When Bi2O3 (space group P-421c) is calculated with GGA-PBEsol, the enthalpy of formation is -1.27 eV per atom. In experiments on Bi2O3 (P21/c), the formation enthalpy is -577.4 kJ/mol (298 K).

We ran GGA-PBE on monoclinic GeCSi2O8 (space group #5) and found that its enthalpy of formation is -1.95 eV per atom.

When tetragonal La2MnHfO6 (space group #123) is calculated with GGA-PBEsol, the enthalpy of formation is -2.99 eV per atom.

When ZnSc2O4 spinel is calculated with GGA-PBEsol, the enthalpy of formation is -3.00 eV per atom.

When InGa5NAs5 (space group P3m1) is calculated with PET-OMAD-S (machine-learned potential), the enthalpy of formation is -0.13 eV per atom.

We ran rev-vdW-DF2 on rhombohedral GeBiSbSe4 (space group #160) and found that its enthalpy of formation is -0.07 eV per atom.

We ran r2SCAN+rVV10 on orthorhombic LiBiTeO6 (space group #74) and found that its enthalpy of formation is -1.13 eV per atom.

We ran PET-OMAD-S (machine-learned potential) on cubic LiRhPtBi (space group #216) and found that its enthalpy of formation is -0.23 eV per atom.

When rhombohedral Bi2RuAlO6 (space group #148) is calculated with LAK (remark: doubtful: it includes the strain energy of another functional's geometry), the enthalpy of formation is -1.71 eV per atom.

We ran r2SCAN+rVV10 on orthorhombic platinum silicide and found that its enthalpy of formation is -0.70 eV per atom. Experimentally, it has a formation enthalpy of -120 kJ/mol (298.15 K).

When hexagonal Zr3C2N (space group #182) is calculated with GGA-PBEsol, the enthalpy of formation is -1.12 eV per atom.

We ran GGA-PBEsol on trigonal Ca2BiCl (space group #156) and found that its enthalpy of formation is -1.38 eV per atom.

We ran GGA-PBEsol on rhombohedral Cd2Hg2ZnTe5 (space group #160) and found that its enthalpy of formation is -0.27 eV per atom.

When rhombohedral MgZn4S5 (space group #160) is calculated with r2SCAN+D3(BJ) (remark: doubtful: it includes the strain energy of another functional's geometry), the enthalpy of formation is -1.16 eV per atom.

When L21 Co2FeSi is calculated with GGA-PBE, the enthalpy of formation is -0.36 eV per atom. Experimentally, it has a formation enthalpy of -154 kJ/mol (powder, 298 K, high-temperature direct synthesis calorimetry).

We ran MACE-MPA-0 (machine-learned potential) on trigonal RuIrAgCu (space group #156) and found that its enthalpy of formation is 0.20 eV per atom.

When tetragonal SnPb2CGe2 (space group #119) is calculated with LAK, the enthalpy of formation is 0.68 eV per atom.

When AuCu2Sn (space group P-6m2) is calculated with SevenNet-l3i5 (machine-learned potential), the enthalpy of formation is 0.08 eV per atom.

When GaAl2SbAs2 (space group P3m1) is calculated with PET-MAD-S 1.6 (machine-learned potential), the enthalpy of formation is -0.41 eV per atom.

We ran SevenNet-l3i5 (machine-learned potential) on orthorhombic NbWCN (space group #43) and found that its enthalpy of formation is -0.46 eV per atom.

We ran GGA-PBEsol on tetragonal CsRbPb2Br6 (space group #123) and found that its enthalpy of formation is -1.37 eV per atom.

When orthorhombic TiRuO4 (space group #31) is calculated with GGA-PBEsol, the enthalpy of formation is -2.09 eV per atom.

We ran PET-OMat-S (machine-learned potential) on monoclinic HgMnS2 (space group #8) (remark: doubtful) and found that its enthalpy of formation is -0.33 eV per atom.

When rhombohedral PdAg4Cd2Zn (space group #166) is calculated with GGA-PBE, the enthalpy of formation is -0.07 eV per atom.